Computed values

NaLiNbSe2 in P3m1 / vdW-DF-cx / electronic density of states near the Fermi level (within about 0.2 eV): 0.450 states/eV per atom
CeOTe in #216 / DFT-LDA / mean atomic volume: 23.7 Å³/atom
ScNbNi2 in Pm / DFT (PBEsol) / unit-cell parameter a: 2.990 angstrom / unit-cell parameter b: 4.102 angstrom / c-axis length: 5.027 angstrom / density ρ: 7.190 g/cm³ / average nearest-neighbor distance ⟨dNN⟩: 2.590 angstrom / β (conventional cell): 107.0 degrees
rocksalt AlAs in #225 / DFT (PBE) / mean atomic volume: 18.7 Å³/atom; vs experimental value: AlAs (F-43m): volume 22.67 Å³/atom (diffraction)
argutite (GeO2), (001)-plane biaxial strain: +0.5% / DFT (PBE) / strain along the (001) plane normal: -0.297 %
SiGe in R-3m, +2% uniaxial strain along [11-20] / DFT (PBEsol) / min. optical phonon freq. at Γ (imag. as negative): 78.81 1/cm
LuHf2Zr in #25 / SevenNet-0 (machine-learned potential) / min. optical phonon freq. at Γ (imag. as negative): 38.87 1/cm
ZrTiSi4 in F222 / PET-OMat-S (machine-learned potential) / mean atomic volume: 15.5 Å³/atom
Ni2GaAl2 in #156, shear strain of +3% between the [11-20] and [0001] directions / DFT (PBEsol) / average nearest-neighbor distance ⟨dNN⟩: 2.413 angstrom / minimum first-shell coordination distance d_min of Al: 2.401 angstrom / distance from Al to its farthest first-shell neighbor: 2.921 angstrom
B2 AlIr in #221 / CHGNet 0.3.0 (machine-learned potential) / B0: 224 GPa
Mg4TiSiO8 in F-43m / DFT (PBEsol) / B0: 171 GPa
In5AlPSb5 in #8 / MACE-MPA-0 (machine-learned potential) / Hill-averaged shear modulus GH: 18.64 GPa / Young's modulus (Voigt–Reuss–Hill average): 49.07 GPa / Hill-averaged Poisson ratio: 0.316 / Vickers hardness (empirical model): 2.815 GPa / longitudinal wave velocity of the polycrystalline aggregate: 3.662 km s⁻¹ / polycrystalline shear wave velocity: 1.900 km s⁻¹
TiNbRu2 in P4/mmm / DFT (PBEsol) / electronic density of states near the Fermi level (within about 0.2 eV): 0.753 states/eV per atom / Fermi-surface average of vF: 3.534 10⁵ m/s / Hill-averaged shear modulus GH: 92.43 GPa / Young's modulus (Voigt–Reuss–Hill average): 246.4 GPa / elastic modulus C11: 385.3 GPa / elastic modulus C12: 159.8 GPa
Rb2S in #62 / PET-OMAD-S (machine-learned potential) / mean atomic volume: 34.1 Å³/atom; vs experimental value: Rb2S (Fm-3m): volume 37.31 Å³/atom (diffraction)
Sr2TiNbO6 in #123 / PBE+U / calculated energy gap: 0.00 eV
CoNiTe2 in #164, under uniaxial strain of -1% in the [0001] direction / DFT (PBEsol) (remark: without LO-TO splitting) / top zone-centre optical mode: 221 1/cm
Al2Mo in #225 / DFT (PBE) / calculated energy gap: 0.00 eV; vs experimental value: Al2Mo (phase not stated): band gap 0 eV (metallic, no gap)
PtSn4 in #68, under uniaxial strain of -1.5% in the [001] direction / r2SCAN meta-GGA / mean atomic volume: 23.8 Å³/atom; vs experimental value: unstrained PtSn4 (Ccce): volume 23.39 Å³/atom (diffraction)
MgMnO2 in P3m1 / DFT (PBEsol) (remark: not the ground state) / calculated energy gap: 0.00 eV
HgBi2 in #191 / DFT (PBE) (remark: without LO-TO splitting) / top zone-centre optical mode: 82 1/cm
Ge5As3 in #123, P4/mmm ordering, 42% unlike pairs / DFT (PBE) / formation energy from the elements: 0.18 eV/atom
RbMg4ScAs4 in #10, (001)-plane biaxial strain: +3% / DFT (PBE) / directionally averaged hole effective mass (harmonic mean): 0.244 m_e
Co3NiSi4 in R3, -3% uniaxial strain along [1-100] / MACE-MPA-0 (machine-learned potential) / strain energy per atom: 9.493 meV/atom / σ (uniaxial, tension positive): -9.407 GPa
HfSnS2Se2, sheet, +1.5% uniaxial strain along the shortest lattice vector / DFT (PBE) / unit-cell parameter a: 3.776 angstrom / unit-cell parameter b: 6.577 angstrom / average nearest-neighbor distance ⟨dNN⟩: 2.597 angstrom / thickness d from the bottommost to the topmost atom: 3.077 angstrom / minimum first-shell coordination distance d_min of Sn: 2.636 angstrom / distance from Sn to its farthest first-shell neighbor: 2.784 angstrom